zirconium tetraiodide (P-43m, #215), +1% biaxial strain in the (001) plane by rev-vdW-DF2 -> calculated band gap 2.38 eV
NiCo3Si8 (R-3m, #166) by revPBE -> density of states within about 0.4 eV of the Fermi level 0.278 states/eV per atom
Al3As2Sb (P3m1, #156), +0.5% biaxial strain in the (10-10) plane by PET-OMat-S (machine-learned potential) -> volume 25.9 Å³ per atom
ZrSiO4 (F-43m) by HSE -> calculated band gap 6.49 eV; vs measured: ZrSiO4 (body-centred tetragonal, I41/amd): band gap = 6.5 eV (approximate experimental value)
Ti2SiGe (Pmmm, #47) by GGA-PBE (remark: without LO-TO splitting) -> highest zone-center phonon 355 cm⁻¹
zinc aluminate spinel (Fd-3m, #227), +1.2% biaxial strain in the (001) plane by LDA (remark: doubtful) -> hole mass (harmonic mean over directions) 0.904 m_e
AlAuCaLi (F-43m, #216) by SevenNet-l3i5 (machine-learned potential) (remark: without LO-TO splitting) -> highest zone-center phonon 305 cm⁻¹
perovskite potassium magnesium fluoride, +3% biaxial strain in the (001) plane, other dimensions held by GGA-PBEsol -> mean distance to the nearest neighbour 2.190 Å, shortest distance from Mg to its first shell of neighbours 1.993 Å, longest distance from Mg to its first shell of neighbours 2.053 Å
ferroelectric sodium nitrite by HSE06@PBE -> calculated smallest direct gap 4.601 eV; vs measured: optical gap = 3.14 eV (293 K)
BAlAsSb (P3m1) by SCAN -> calculated smallest direct gap 1.026 eV
NbVO4 (Cmmm, #65), +1% uniaxial strain along [010] by PET-OMat-S (machine-learned potential) -> energy relative to the unstrained cell 0.849 meV/atom, uniaxial stress, positive in tension 2.353 GPa
V3WNi2C (Fd-3m) by GGA-PBE -> magnetic moment 0.00 μB per atom
Pt2Pd2GeNi (Pmmm, #47) by GGA-PBEsol -> density of states within about 0.2 eV of the Fermi level 0.875 states/eV per atom, spin polarisation near the Fermi level -37.44 %, largest spin moment on one atom 0.641 μB
NbVCP (R3m, #160) by r²SCAN -> density of states within about 0.2 eV of the Fermi level 0.569 states/eV per atom, mean Fermi velocity 3.493 10⁵ m/s
Cu2AgCo (R3m, #160) by GGA-PBE (remark: doubtful: it includes the strain energy of another functional's geometry) -> formation energy 0.24 eV per atom
W4TaN5 (P-6m2, #187), on the lattice of TaNb4N5 by GGA-PBEsol -> calculated band gap 0.00 eV
L12 PdNi3 by r²SCAN -> magnetic moment 0.67 μB per atom; vs measured: Ni0.75Pd0.25 (alloy, Fm-3m): saturation moment per atom = 0.59 μB
AlCuRbN2 (P-4m2, #115), -1% biaxial strain in the (001) plane by LDA -> magnetic moment 0.18 μB per atom
Sr2HfZrO6 (Fm-3m) by GGA-PBE (remark: without LO-TO splitting) -> highest zone-center phonon 831 cm⁻¹
GaInPAs (Pmn2_1, #31), -2% biaxial strain in the (001) plane by GGA-PBE -> longest distance from As to its first shell of neighbours 2.654 Å, strain normal to the (001) plane 1.876 %
W2SSe3 (P3m1, #156), -1.5% uniaxial strain along [1-100] by PBE+D3(BJ) -> volume 19.0 Å³ per atom
Pr2EuS4 (I-42d, #122) by PBE+U (remark: 4f levels left out) -> calculated gap between filled and empty bands at the mesh's k-points, which can be wider than the band gap (0 if under 0.1 eV) 1.35 eV
Y4As2Se3 (P-6m2, #187) by GGA-PBEsol -> formation energy -1.44 eV per atom
VTaS5 (I4mm, #107), at 2 GPa by GGA-PBE -> density of states within about 0.2 eV of the Fermi level 0.547 states/eV per atom
TaAsCl, sheet, +1.6% uniaxial strain along a shortest lattice vector by AM05 (remark: doubtful: the cells may differ in a second way, such as a distortion that only some of them made, so their differences needn't come from the stated change) -> density of states within about 0.2 eV of the Fermi level 0.420 states/eV per atom
GaNiTl2F7 (Imma, #74) by PBE+U -> largest spin moment on one atom 1.850 μB
cupric oxide (P4_2/mmc, #131) by GGA-PBE -> volume 11.2 Å³ per atom; vs measured: CuO (C2/c): volume = 10.13 Å³/atom (diffraction)
HfZrPb2O6 (P4mm, #99), on the lattice of Pb2ZrTiO6 by r²SCAN -> calculated band gap 2.66 eV
In2GaAlSb4 (Pmm2) by r²SCAN+D3(BJ) -> shear modulus (Hill average) 27.15 GPa, Young's modulus (Hill average) 69.24 GPa, Poisson's ratio (Hill average) 0.275, Vickers hardness (empirical estimate) 4.100 GPa, longitudinal speed of sound in a polycrystal 4.047 km/s
Pb6SSe2Te3 (C2, #5) by PET-OMAD-S (machine-learned potential) -> lowest optical phonon at the zone centre (negative if imaginary) 10.51 cm⁻¹
CsCl-type NiAl by GGA-PBEsol -> density of states within about 0.2 eV of the Fermi level 0.418 states/eV per atom, mean Fermi velocity 7.289 10⁵ m/s
gallium telluride (R3m, #160) by PBE+D3(BJ) -> volume 29.8 Å³ per atom; vs measured: GaTe (C2/m): volume = 29.94 Å³/atom (diffraction)